First-principles data

compound & space group & system & functional & result & observed \\
\hline
FeLaO$_3$ & R-3c, No. 167 & parallel spin alignment & HSE12s & largest spin moment on one atom 4.334 μB & FeLaO3 (Pnma): ordered moment 4.6 μB (for Fe) \\
C$_8$H$_6$N$_2$O$_2$S$_4$ & P-1, No. 2 & - & rVV10 & volume 12.2 Å³/atom & volume 12.81 Å³/atom (298 K, diffraction) \\
Cu$_9$Ca$_2$Sr & R-3m, No. 166 & -2% isotropic strain within the (0001) plane & DFT (PBEsol) & volume 15.7 Å³/atom & - \\
SnO$_2$ & C2/m, No. 12 & - & DFT (PBEsol) & shear modulus (Hill average) 51.79 GPa; Young's modulus (Hill average) 136.5 GPa; Poisson's ratio (Hill average) 0.318; longitudinal speed of sound in a polycrystal 5.470 km/s; transverse speed of sound in a polycrystal 2.826 km/s & SnO2 (P42/mnm): shear modulus 98 GPa (polycrystal, ultrasonic), Young's modulus 263 GPa (298 K), longitudinal speed of sound 6.91 km/s (polycrystal, ultrasonic); SnO2 (rutile, P42/mnm): Poisson's ratio 0.294 (298 K, Hill average from single-crystal constants, ultrasonic pulse), transverse speed of sound 3.75 km/s (polycrystal) \\